First-principles data

Ge2 Mo1 (P6$_2$22) by hybrid DFT (HSE06) => volume 15 Å^3/atom; vs observed: Ge2 Mo1 (Pnma): volume 15.65 Å³/atom (diffraction)
Hf1 Te6 V1 Zr1 (Cm), NSP calculation by rVV10 => volume 30 Å^3/atom